Simulation summary

WMnRuAl (F-43m)
functional: HSE06
average volume per atom: 13 Å³ per atom

Mg2PtAl (P6_3/mmc)
functional: PBEsol
average volume per atom: 18 Å³ per atom

YTaO4 (I4_1/amd)
functional: PET-OMAD-S (machine-learned potential)
average volume per atom: 14 Å³ per atom
experimental value: YTaO4 (P2/c): volume 12.25 Å³/atom (diffraction)

Ir4GeSi (P4/mmm)
functional: MACE-MPA-0 (machine-learned potential)
average volume per atom: 16 Å³ per atom

Al4P3Sb (R3m), uniaxial strain ε = -1.2% along [0001]
functional: SOGGA
average volume per atom: 22 Å³ per atom

Hf2PdSb3 (P-4m2)
functional: HSE06
average volume per atom: 22 Å³ per atom

V2WMo (Fm-3m), pressure: 3 GPa
functional: SevenNet-0 (machine-learned potential)
average volume per atom: 14 Å³ per atom

HgZnSe2 (I-42d)
functional: r²SCAN+SOC
average volume per atom: 26 Å³ per atom

L21 TaCo2Ga, -1.2% equibiaxial strain in (001)
functional: PET-OMat-S (machine-learned potential)
average volume per atom: 13 Å³ per atom
experimental value: unstrained TaCo2Ga (Fm-3m): volume 12.99 Å³/atom (diffraction)

ScAlO3 (Pmn2_1)
functional: HSE06
average volume per atom: 16 Å³ per atom
experimental value: ScAlO3 (Pnma): volume 9.30 Å³/atom (293 K, diffraction)

RbLi2SbBr6 (R-3), +1.6% equibiaxial strain in (0001)
functional: PBEsol
average volume per atom: 34 Å³ per atom

tetragonal SnO, uniaxial strain ε = -3% along [110]
functional: LDA
average volume per atom: 16 Å³ per atom
experimental value: unstrained SnO (P4/nmm): volume 18.13 Å³/atom (296 K, diffraction)